Computed values

We ran DFT-r2SCAN on C16H20N10O4S2Zn in P-1, #2 and found that its r²SCAN bandgap excluding SOC is 2.89 eV. When CdZnCl4 in C2/m, #12 is calculated with DFT-r2SCAN, the r²SCAN bandgap excluding SOC is 4.49 eV. We ran DFT-r2SCAN on Cs2Ni3S4 in P63/mmc and found that its r²SCAN bandgap excluding SOC is 1.13 eV. When Y2MgTe4 in C2/m, #12 is calculated with DFT-r2SCAN, the r²SCAN bandgap excluding SOC is 1.26 eV. When C16H8O8Th in C2/c, #15 is calculated with DFT-r2SCAN, the r²SCAN bandgap excluding SOC is 3.16 eV. When RhAsP in P2_1/c, #14 is calculated with DFT-r2SCAN, the r²SCAN bandgap excluding SOC is 0.23 eV. When KLiTiF6 in P312 is calculated with DFT-r2SCAN, the r²SCAN bandgap excluding SOC is 5.64 eV. When CsY(SeO3)Cl2 in P2_1/c, #14 is calculated with DFT-r2SCAN, the r²SCAN bandgap excluding SOC is 4.95 eV. We ran DFT-r2SCAN on GeBr2F10 in P21/c and found that its r²SCAN bandgap excluding SOC is 3.57 eV. We ran DFT-r2SCAN on Ca5Zr3F22 in P2_12_12, #18 and found that its r²SCAN bandgap excluding SOC is 6.22 eV. We ran DFT-r2SCAN on CsRbAuBr in R3m, #160 and found that its r²SCAN bandgap excluding SOC is 3.23 eV. When CsKC4N6 in C2/c, #15 is calculated with DFT-r2SCAN, the r²SCAN bandgap excluding SOC is 4.81 eV. When C24H42Br2N2S2Si2 in P-1, #2 is calculated with DFT-r2SCAN, the r²SCAN bandgap excluding SOC is 2.77 eV. We ran DFT-r2SCAN on C20H18N2O2S2 in P-1 and found that its r²SCAN bandgap excluding SOC is 1.38 eV. When MgNb2O6 in C2/m is calculated with DFT-r2SCAN, the r²SCAN bandgap excluding SOC is 4.39 eV. Experimentally, MgNb2O6 (Pbcn) has an optical gap of 4.2 eV (single crystal, 15 K, optical absorption edge). When Cs2SiCl6 in Fm-3m, #225 is calculated with DFT-r2SCAN, the r²SCAN bandgap excluding SOC is 3.76 eV. When RbK3Zn2Sn2 in Pm is calculated with DFT-r2SCAN, the r²SCAN bandgap excluding SOC is 0.48 eV. When CsRb2BP2 in C2/c, #15 is calculated with DFT-r2SCAN, the r²SCAN bandgap excluding SOC is 2.12 eV. When diyttrium trichloride in C2/m, #12 is calculated with DFT-r2SCAN, the r²SCAN bandgap excluding SOC is 0.85 eV. As measured, Y2Cl3 (C2/m) has an optical gap of 1.14 eV (at room temperature, from optical reflectance, on a pressed powder). We ran DFT-r2SCAN on AcNF in C2/m, #12 and found that its r²SCAN bandgap excluding SOC is 1.00 eV. We ran DFT-r2SCAN on Bi2ZnPtO6 in P2_1/c, #14 and found that its r²SCAN bandgap excluding SOC is 1.51 eV. When Zr(NH2)2F2 in C2/m is calculated with DFT-r2SCAN, the r²SCAN bandgap excluding SOC is 3.26 eV. When C7H12NO5P in P-1 is calculated with DFT-r2SCAN, the r²SCAN bandgap excluding SOC is 4.15 eV. We ran DFT-r2SCAN on zinc monoxide in P6_3mc, #186 and found that its r²SCAN bandgap excluding SOC is 1.16 eV. In the lab, ZnO (phase not stated) shows a band gap of 3.4 eV (Zn-excess phosphor).